First-principles data

| Compound | Space group | Case | Theory | Remark | Result | experimental value |
|---|---|---|---|---|---|---|
| Na2CdGeO4 | I-4 | - | DD-RSH-CAM | - | calculated electronic band gap 5.7 eV | - |
| monoclinic IrAsO4 | C2/c | - | DFT (r2SCAN) | - | mass per unit volume 7.729 g/cc; nearest-neighbor distance averaged over all atoms 1.881 Å; cell length a 11.71 Å; cell parameter along the b axis 4.689 Å; lattice constant c 5.263 Å; angle β between the conventional lattice vectors a and c 100.0 deg | - |
| orthorhombic Ba5Sr3Ca2Zn2 | Imm2 | - | rev-vdW-DF2 | doubtful: it includes the strain energy of another functional's geometry | ΔEf -0.1 eV per atom | - |
| RbCuF6 | R-3 | - | r2SCAN+rVV10 | doubtful | electron band mass 4.79 m_e | - |
| triclinic C14H10N4O4 | P-1 | uniaxial [100] strain of -2.4% | r2SCAN+D3(BJ) | - | cell length a 3.540 Å; cell parameter along the b axis 7.533 Å; lattice constant c 12.38 Å; mass per unit volume 1.549 g/cc; nearest-neighbor distance averaged over all atoms 1.139 Å; smallest first-neighbour distance of carbon 1.079 Å | C14H10N4O4 (P-1): a = 3.684, b = 7.582, c = 12.451 Å (single crystal, 298 K, single-crystal X-ray diffraction, on the paper's own axes) |
| trigonal CsLiCdF6 | P-31c | - | DFT (r2SCAN) | - | V/N 18 Å^3/atom | - |
| cubic PdIn | Pm-3m | (110)-plane biaxial strain: +3.6% | GAM | doubtful | average vF 9.835 10⁵ m/s | - |
| Co5CuTi6 | Cmmm | - | DFT (r2SCAN) | doubtful | V/N 14 Å^3/atom | - |
| rhombohedral Pb2Zn3S5 | R3m | pressure: 6 GPa | M06-HF | - | calculated smallest valence-to-conduction band gap at the same k-point 6.207 eV | - |
| tetragonal Ba3V2O7 | I4/mmm | - | PET-OMat-S (machine-learned potential) | - | G_VRH 48.94 GPa; E_VRH 126.0 GPa; C11 174.6 GPa; C12 65.97 GPa; C13 60.10 GPa; C33 166.3 GPa | - |
| orthorhombic S | Cmcm | - | rev-vdW-DF2 | - | electron band mass 0.28 m_e | - |
| M'-LuTaO4 | - | (100)-plane biaxial strain: +1% | BEEF-vdW | - | calculated electronic band gap 4.2 eV | - |
| KBaAgHfS4 | P-42c | - | hybrid DFT (HSE06) | - | calculated smallest valence-to-conduction band gap at the same k-point 2.655 eV; median optical excitation energy 6.941 eV | - |
| tetragonal AlGeTaO6 | P42nm | uniaxial ε_[001] = +3%, ε⊥ = 0 | DFT-PBEsol | - | electron band mass 0.69 m_e | - |
| hexagonal YPdHg | P-62m | in the unit cell of YPdTl | DFT-PBEsol | - | DOS near EF (about ±0.2 eV) 0.756 states/eV per atom | - |
| rhombohedral Cd2HgZn2Se5 | R3m | - | AK13 | - | electron band mass 0.17 m_e | - |
| orthorhombic MnPd2 | Pnma | - | DFT-PBEsol | - | calculated electronic band gap 0.0 eV | - |
| GdOCl | P4/nmm | - | DFT (r2SCAN) | - | net magnetic moment μ 2.3 μB/atom | - |
| monoclinic KLiMnO2 | C2/m | ↑↓↑↓ spin stacking of (010) planes | hybrid DFT (HSE06) | - | maximum atom-resolved spin moment 4.175 μ_B; energy referenced to the solution from a ferromagnetic initial guess -0.80 meV per Mn atom | - |
| wurtzite MgTe | P63mc | -3% uniaxial strain along [11-20] | hybrid DFT (HSE06) | - | calculated electronic band gap 3.2 eV | unstrained MgTe (β, wurtzite, P63mc): band gap 3.49 eV (direct) |
| orthorhombic Cs2GeClBr3 | Immm | - | GAM | - | V/N 40 Å^3/atom | - |
| Al7InN8 | P-3m1 | - | DFT-PBEsol | - | V/N 9 Å^3/atom | - |
| orthorhombic Mn3Sb | Cmcm | - | MACE-MPA-0 (machine-learned potential) | - | ΔEf 0.0 eV per atom | - |
| Co2NiIr2Al5 | P-1 | - | SOGGA | doubtful: it includes the strain energy of another functional's geometry | ΔEf -0.7 eV per atom | - |
| Na2ScBiSe2S2 | P2/m | +1.5% biaxial strain in the (001) plane | DFT-PBEsol | - | photon energy at which the absorption coefficient reaches 10 μm⁻¹ 2.264 eV; reflectance R at λ = 589 nm 35.50 %; 589 nm refractive index 3.940; extinction coefficient at 589 nm 0.172; 193 nm refractive index 1.129; extinction coefficient at 193 nm 1.346 | - |
| β-PbO | - | pressure: 2 GPa | rev-vdW-DF2 | - | V/N 18 Å^3/atom | PbO (Pbcm) at ambient pressure: volume 19.30 Å³/atom (diffraction) |
| orthorhombic Ta3Co4Cu | Pmmm | - | MACE-MPA-0 (machine-learned potential) | - | G_VRH 61.59 GPa; E_VRH 168.2 GPa; isotropic Poisson ratio (VRH) 0.366; speed of sound (longitudinal, polycrystalline) 4.705 km s⁻¹; polycrystalline transverse sound velocity 2.166 km s⁻¹; θD from elastic constants 306.5 K | - |
| B2 PdAl | Pm-3m | -0.8% biaxial strain in the (001) plane | optB88-vdW | - | calculated electronic band gap 0.0 eV | - |
| trigonal Ca6SO2I6 | P-31m | - | HSE06+D3(BJ) | without LO-TO splitting | maximum zone-center phonon frequency (no LO-TO splitting) 327 1/cm | - |
| NbWMo6 | P4/mmm | - | PET-OMat-S (machine-learned potential) | without LO-TO splitting | maximum zone-center phonon frequency (no LO-TO splitting) 258 1/cm | - |
| trigonal InAl2B5N8 | P3m1 | - | HSE06+D3(BJ) | - | calculated electronic band gap 0.0 eV | - |
| orthorhombic VPt3 | Pmmn | - | DFT (r2SCAN) | - | V/N 15 Å^3/atom | VPt3 (Pm-3m): volume 14.49 Å³/atom (diffraction) |